Ti3O4 (space group I4/mmm) was studied in r²SCAN+DMFT at 600 K with no U on the anions, paramagnetic, from the conductivity under 0.5 eV, where its ħω_p (DMFT, σ(ω) integrated from 0 to 0.5 eV) equals 5.26 eV.

CaCu5-type lanthanum pentanickel (space group P6/mmm) was studied in r²SCAN, where its compression modulus equals 147 GPa. In experiments on LaNi5 (P6/mmm), the bulk modulus is 137.4 GPa (ultrasound).